Task: estimate the PBE+D3(BJ) result for cadmium(II) telluride (CdTe) (+2.4% biaxial strain in the (001) plane, other dimensions held).
Answer: wavenumber of the lowest-lying optical phonon at the Brillouin zone centre (negative if imaginary) 133.7 cm⁻¹

Q: What does DFT (PBE) give for Ba2ZnMoO6 (Fm-3m) (at 8 GPa) (remark: doubtful)?
A: The wavenumber of the lowest-lying optical phonon at the Brillouin zone centre (negative if imaginary) is 125.4 cm⁻¹.

Q: What does PBE+D3(BJ) give for 2H-tungsten(IV) selenide (-2.4% uniaxial strain along [0001])?
A: The wavenumber of the lowest-lying optical phonon at the Brillouin zone centre (negative if imaginary) is 31.19 cm⁻¹ and the relative permittivity εr (electronic contribution, averaged over directions) is 13.68.

Q: What does BLYP give for hcp Sn (P63/mmc) (at 4.5 GPa)?
A: The wavenumber of the lowest-lying optical phonon at the Brillouin zone centre (negative if imaginary) is 14.86 cm⁻¹.

Q: What does DFT (PBEsol) give for ordered Ga0.5Al0.5N (#123) (+0.8% biaxial strain in the (001) plane)?
A: The wavenumber of the lowest-lying optical phonon at the Brillouin zone centre (negative if imaginary) is 214.6 cm⁻¹, the relative permittivity εr (electronic contribution, averaged over directions) is 6.569, the long-wavelength refractive index n∞ averaged over polarisation directions is 2.563 and the signed birefringence (nε − nω) is -0.015.
In experiments on Ga0.5Al0.5N (alloy, P63mc), the electronic permittivity is 4.4 (film, in the basal plane, infrared ellipsometry).

Task: estimate the SevenNet-l3i5+D3(BJ) (machine-learned potential) result for Sc2YLuO6 (#155).
Answer: wavenumber of the lowest-lying optical phonon at the Brillouin zone centre (negative if imaginary) -172.8 cm⁻¹

Q: What does DFT (PBEsol) give for AlGaCu2O4 (#10) (on the lattice of Cu2InAlO4)?
A: The wavenumber of the lowest-lying optical phonon at the Brillouin zone centre (negative if imaginary) is 59.55 cm⁻¹.

Q: What does DFT (LDA) give for Zn2SeTe (P3m1)?
A: The wavenumber of the lowest-lying optical phonon at the Brillouin zone centre (negative if imaginary) is 39.77 cm⁻¹.

Task: estimate the DFT (PBEsol) result for ordered In0.5Al0.5P (#115).
Answer: wavenumber of the lowest-lying optical phonon at the Brillouin zone centre (negative if imaginary) 58.85 cm⁻¹, relative permittivity εr (electronic contribution, averaged over directions) 9.605 and long-wavelength refractive index n∞ averaged over polarisation directions 3.099
In the lab, In0.5Al0.5P (alloy, F-43m) shows a refractive index of 2.9251 (film, at 1735.21 nm, spectroscopic ellipsometry at 1.735 µm).

Task: estimate the DFT (PBE) result for dolomite-type CdMgC2O6.
Answer: wavenumber of the lowest-lying optical phonon at the Brillouin zone centre (negative if imaginary) 132.0 cm⁻¹, relative permittivity εr (electronic contribution, averaged over directions) 3.066, long-wavelength refractive index n∞ averaged over polarisation directions 1.751 and signed birefringence (nε − nω) -0.231

Task: estimate the MACE-MPA-0 (machine-learned potential) result for NiCu5Ti4 (#123).
Answer: wavenumber of the lowest-lying optical phonon at the Brillouin zone centre (negative if imaginary) 73.08 cm⁻¹

Q: What does DFT (PBE) give for YAlO3 (#156)?
A: The wavenumber of the lowest-lying optical phonon at the Brillouin zone centre (negative if imaginary) is 127.7 cm⁻¹, the relative permittivity εr (electronic contribution, averaged over directions) is 3.901, the long-wavelength refractive index n∞ averaged over polarisation directions is 1.975 and the signed birefringence (nε − nω) is -0.100.
In the lab, YAlO3 (Pnma) shows a size of the birefringence of 0.017 (single crystal, at 589 nm). In the lab, YAlO3 (orthorhombic distorted perovskite (Pbnm), Pnma) shows an electronic permittivity of 3.677 (single crystal, along a, 300 K, spectroscopic ellipsometry). In the lab, YAlO3 (perovskite) shows a refractive index of 1.94 (emission peak 347 nm).

Task: estimate the PET-MAD-S 1.6 (machine-learned potential) result for SnPbPF (#38) (remark: doubtful: it relaxed to a cell whose proportions differ from the given one's by over 8%).
Answer: wavenumber of the lowest-lying optical phonon at the Brillouin zone centre (negative if imaginary) -145.9 cm⁻¹

Task: estimate the DFT (PBEsol) result for half-Heusler NiHfSi (+3% biaxial strain in the (001) plane, other dimensions held).
Answer: wavenumber of the lowest-lying optical phonon at the Brillouin zone centre (negative if imaginary) 219.3 cm⁻¹

Q: What does DFT (PBEsol) give for ordered Cd0.5Zn0.5O (#160) (at 8 GPa)?
A: The wavenumber of the lowest-lying optical phonon at the Brillouin zone centre (negative if imaginary) is 41.20 cm⁻¹.

Q: What does SevenNet-l3i5 (machine-learned potential) give for CoNi3Ge8 (P4/mmm)?
A: The wavenumber of the lowest-lying optical phonon at the Brillouin zone centre (negative if imaginary) is 41.45 cm⁻¹.

Task: estimate the r²SCAN+rVV10 result for SnTiSr2O6 (#87) (+1.6% uniaxial strain along [100]).
Answer: wavenumber of the lowest-lying optical phonon at the Brillouin zone centre (negative if imaginary) -63.81 cm⁻¹

Q: What does DFT (PBEsol) give for MgAl3 (Cmmm) (+1.5% biaxial strain in the (001) plane)?
A: The wavenumber of the lowest-lying optical phonon at the Brillouin zone centre (negative if imaginary) is 98.32 cm⁻¹.

Task: estimate the DFT (PBEsol) result for ZnMg2O3 (#139) (+3% shear strain between [001] and [110]).
Answer: wavenumber of the lowest-lying optical phonon at the Brillouin zone centre (negative if imaginary) 159.0 cm⁻¹, relative permittivity εr (electronic contribution, averaged over directions) 3.845 and long-wavelength refractive index n∞ averaged over polarisation directions 1.961

Q: What does PET-OMAD-S (machine-learned potential) give for stannite Cu2CdSnSe4 (I-42m) (-2.4% biaxial strain in the (001) plane)?
A: The wavenumber of the lowest-lying optical phonon at the Brillouin zone centre (negative if imaginary) is 44.55 cm⁻¹.

Q: What does SevenNet-0+D3(BJ) (machine-learned potential) give for Rh2O3 (R-3c) (+1.6% biaxial strain in the (0001) plane)?
A: The wavenumber of the lowest-lying optical phonon at the Brillouin zone centre (negative if imaginary) is 115.8 cm⁻¹.

Q: What does DFT (PBEsol) give for Zn2Cd2S3Se (#156)?
A: The wavenumber of the lowest-lying optical phonon at the Brillouin zone centre (negative if imaginary) is 33.36 cm⁻¹.

Task: estimate the DFT (PBEsol) result for Sn2ZrBa3O9 (#164).
Answer: wavenumber of the lowest-lying optical phonon at the Brillouin zone centre (negative if imaginary) 93.76 cm⁻¹

Task: estimate the DFT (PBEsol) result for GaMg3N (#221).
Answer: wavenumber of the lowest-lying optical phonon at the Brillouin zone centre (negative if imaginary) 156.8 cm⁻¹

Task: estimate the PET-MAD-S 1.6 (machine-learned potential) result for ordered W0.5Mo0.5N (#25).
Answer: wavenumber of the lowest-lying optical phonon at the Brillouin zone centre (negative if imaginary) 80.96 cm⁻¹

Q: What does DFT (PBE) give for marcasite-type ruthenium diantimonide?
A: The wavenumber of the lowest-lying optical phonon at the Brillouin zone centre (negative if imaginary) is 82.83 cm⁻¹.

Q: What does PBE+D3(BJ) give for aluminium trichloride (AlCl3) (#12) (+1.5% biaxial strain in the (001) plane)?
A: The wavenumber of the lowest-lying optical phonon at the Brillouin zone centre (negative if imaginary) is 109.2 cm⁻¹, the relative permittivity εr (electronic contribution, averaged over directions) is 3.065 and the long-wavelength refractive index n∞ averaged over polarisation directions is 1.751.
Measurements on unstrained AlCl3 (C2/m) find a refractive index of 1.56 (at 589 nm).

Q: What does DFT (LDA) give for GaS (R-3m) (+2.4% biaxial strain in the (0001) plane, other dimensions held)?
A: The wavenumber of the lowest-lying optical phonon at the Brillouin zone centre (negative if imaginary) is 72.42 cm⁻¹.

Q: What does PET-OMat-S (machine-learned potential) give for Sn3Ge2Si (#156)?
A: The wavenumber of the lowest-lying optical phonon at the Brillouin zone centre (negative if imaginary) is 42.68 cm⁻¹.

Task: estimate the PET-OMat-S (machine-learned potential) result for MoHfN2 (#187).
Answer: wavenumber of the lowest-lying optical phonon at the Brillouin zone centre (negative if imaginary) 125.1 cm⁻¹

Q: What does revTPSS give for rock-salt PbSe (Fm-3m) (+2% biaxial strain in the (001) plane, other dimensions held)?
A: The wavenumber of the lowest-lying optical phonon at the Brillouin zone centre (negative if imaginary) is 25.70 cm⁻¹.

Task: estimate the MACE-MPA-0 (machine-learned potential) result for ordered InP0.25As0.75 (#7).
Answer: wavenumber of the lowest-lying optical phonon at the Brillouin zone centre (negative if imaginary) 47.48 cm⁻¹